GGA-PBEsol run on BaPt2CuAgAu in Cccm, 1 + 1 superlattice finished: bulk modulus = 112 GPa
BLYP+U run on scheelite-type BaMoO4 in I41/a (remark: doubtful) finished: mean electron effective mass = 2.69 m_e
r²SCAN+D3(BJ) run on SnNi2Te2, sheet, bilayer, parallel stacking, Te over Te finished: density of states within about 0.2 eV of the Fermi level = 0.600 states/eV per atom, binding energy of the two layers = 0.309 J/m²
revM06 run on Zn4TeSSe2 in I-4, No. 82, (1,1) superlattice finished: calculated band gap = 3.72 eV
r²SCAN+rVV10 run on Re4TaTi in F-43m, No. 216 (remark: doubtful: it includes the strain energy of another functional's geometry) finished: formation energy = -0.16 eV/atom
r²SCAN run on CuIrAl10 in Pmmm, 1 + 1 superlattice finished: density of states within about 0.4 eV of the Fermi level = 0.310 states/eV per atom
LDA run on 3R-TaS2 finished: volume = 18.2 Å³/atom; vs measured: TaS2 (Fmm2): volume = 35.06 Å³/atom (diffraction)
TPSS run on FeZr2 in I4/mmm, No. 139 finished: calculated band gap = 0.00 eV; vs measured: FeZr2 (I4/mcm): band gap = 0 eV (a metal, no gap)
mTASK run on LuCrO4 in I41/amd finished: density of states within about 0.4 eV of the Fermi level = 0.305 states/eV per atom, spin polarisation near the Fermi level = 100 %, largest spin moment on one atom = 1.193 μB
GGA-PBEsol run on Ga2Al2Se3STe2 in Pm, No. 6, (2,2) superlattice finished: volume = 27.3 Å³/atom
HSE run on Co8N in Fm-3m finished: calculated band gap = 0.00 eV
GGA-PBEsol run on Li2RbTlTeSe in P4mm, No. 99, (1,1) superlattice finished: volume = 27.2 Å³/atom
r²SCAN run on PtIrNb2Si2 in Pmc2_1, No. 26, (1,1) superlattice finished: formation energy = -0.90 eV/atom
PET-OMat-S (machine-learned potential) run on CoVSiGe in P2_1/m, No. 11, (2,2) superlattice finished: volume = 13.1 Å³/atom
r²SCAN run on Ni3NbTa in P2_1/m, No. 11, (2,2) superlattice finished: density of states within about 0.4 eV of the Fermi level = 0.535 states/eV per atom
vdW-DF run on Ti4GeC2P in P-6m2, No. 187 finished: density of states within about 0.4 eV of the Fermi level = 0.421 states/eV per atom